Computed values

## Nb₃Ra₂RbO₁₀ [P1]
HSE06 results
calculated Eg^dir: 4.15 eV
calculated band gap with SOC: 3.62 eV
crystallographic density Dx: 6.72 g cm⁻³
ΔE vs. competing phases: 41 meV per atom

## Pb₂Cs₂Te₃ [I2₁3]
HSE06 results
calculated Eg^dir: 1.67 eV

## KCu3S2 [P63/mmc]
HSE06 results
calculated Eg^dir: 2.41 eV
crystallographic density Dx: 3.05 g cm⁻³
measured: KCu3S2 (CsAg3S2 type, C2/m): density 4.46 g/cm³ (X-ray density, X-ray diffraction); KCu3S2 (C2/m): band gap 1.46 eV (powder, UV-vis absorption)

## HfTl₄S₄ [Cc]
PBE results
calculated Eg^dir: 2.66 eV

## SOCl₂ [P1̄]
HSE06 results
calculated Eg^dir: 4.67 eV

## double perovskite WMgLaNaO₆ [C2/m]
HSE06 results
calculated Eg^dir: 4.75 eV
crystallographic density Dx: 6.46 g cm⁻³
ΔE vs. competing phases: -7 meV per atom

## Al₄OsRe₂Si₂ [P4/mmm]
r2SCAN results
calculated Eg^dir: 0.92 eV

## RbCu2Br3 [Cmcm]
HSE06 results
calculated Eg^dir: 3.36 eV